Calculated properties

We ran HSE on Bi incorporated on the Pt sublattice (next to 3 Se and 3 Te) in a sheet of Pt₃Se₄Te₂ (1 in 9) and found that its calculated largest Eg near the Fermi energy is 0.744 eV, its cell spin magnetic moment is 1 μ_B and its max. atomic spin moment ms is 0.114 μ_B. We ran HSE on Au incorporated on the Y sublattice in rock-salt yttrium(III) nitride (Fm-3m, #225) (1 in 16) and found that its calculated largest Eg near the Fermi energy is 0.614 eV and its calculated energy of the lowest unoccupied state relative to the highest occupied state is 0.000 eV. When undoped YN (Fm-3m) is measured, the band gap is 1.5 eV. We ran HSE on stannite Cu2CdGeSe4 (I-42m) and found that its calculated largest Eg near the Fermi energy is 0.856 eV and its calculated energy of the lowest unoccupied state relative to the highest occupied state is 0.856 eV. When Cu2CdGeSe4 (I-42m) is measured, the band gap is 1.29 eV (300 K). When a neutral Ti-on-Sr antisite defect (site 1 of 2) in Sr₃Ti₂SnO₉ (P-3m1, #164) (30-atom cell) is calculated with HSE (remark: doubtful: the cell's symmetry or starting geometry may have kept it from a lower structure), the calculated largest Eg near the Fermi energy is 2.545 eV and the calculated energy of the lowest unoccupied state relative to the highest occupied state is 0.584 eV. When P incorporated on the S sublattice in PbFCl-type lanthanum sulfofluoride (1 in 8) is calculated with r²SCAN, the calculated largest Eg near the Fermi energy is 0.609 eV and the calculated energy of the lowest unoccupied state relative to the highest occupied state is 0.609 eV. In the lab, undoped LaSF (tetragonal, PbFCl type, P4/nmm) shows an optical gap of 3.0 eV (diffuse reflectance). When Ge incorporated on the Al sublattice (site 2 of 2) in Al₂Te₃ (dialuminum tritelluride) (Cc, #9) (1 in 24) is calculated with r²SCAN, the calculated largest Eg near the Fermi energy is 1.107 eV and the calculated energy of the lowest unoccupied state relative to the highest occupied state is 0.000 eV. In the lab, undoped Al2Te3 (phase not stated) shows a band gap of 2.5 eV. When Sc incorporated on the Ba sublattice in tetragonal barium dioxide (5% Sc) is calculated with GGA-PBEsol (remark: doubtful), the calculated largest Eg near the Fermi energy is 1.578 eV. We ran mBEEF on a neutral Si-on-Ge antisite defect in GeSi₃ (Pmmn, #59) (32-atom cell) and found that its calculated largest Eg near the Fermi energy is 1.009 eV and its calculated energy of the lowest unoccupied state relative to the highest occupied state is 1.009 eV.